SrCaIr2Si2 [P4mm], neutral Si vacancy (VSi) (site 1 of 2), 24-atom cell, chemical potentials of the pure elements; DFT (r2SCAN); formation energy 3.17 eV
GeS [P3m1]; r²SCAN+rVV10; volume 23.6 Å³/atom; vs experiment: GeS (Pnma): volume = 20.48 Å³/atom (diffraction)
Cu2MnGeS4 [Fmm2]; DFT (r2SCAN); net magnetic moment 0.62 μB/atom
MgZnS2 [Pna21], neutral antisite Zn on the Mg sublattice (ZnMg), 32-atom cell, chemical potentials of the pure elements; PET-OMat-S+D3(BJ) (machine-learned potential); formation energy 1.29 eV
niobium dioxide (NbO2) [Cmcm]; DFT (PBEsol); volume 13.3 Å³/atom; vs experiment: NbO2 (I41/a): volume = 11.72 Å³/atom (diffraction)
Co5NiAg2 [Cm], Au substituting for Ag (next to 2 Ag and 11 Co), 1 in 6; DFT (PBEsol); substitution energy -0.45 eV
Sr8N4O [F-43m]; HISS+SOC; mean electron effective mass 0.81 m_e
RbMg4Sb3 [R-3m], Bi at the Mg position (BiMg) (4-fold site), substituted fraction x = 1/16; LAK (remark: doubtful: it includes the strain energy of another functional's geometry); substitution energy 2.11 eV
beta-bismuth monoiodide, neutral I vacancy (VI) (site 2 of 2), 24-atom cell, Bi-rich growth conditions; PBEsol+D3 (remark: doubtful: it includes the strain energy of another functional's geometry); formation energy 1.37 eV
Ba2InTe4(100) [P21/m], slab thickness = 7.8 Å; hybrid DFT (HSE06) (remark: doubtful: it includes the strain energy of another functional's geometry); surface energy 0.34 J/m2
VSnPt2Se8 [C2/m], nanosheet, 1L nanosheet; hybrid DFT (HSE06); ionization energy 6.05 eV
MnO2, (001) film, about 10 Å thick; HSEsol (remark: not the ground state); largest spin moment on one atom 2.775 μB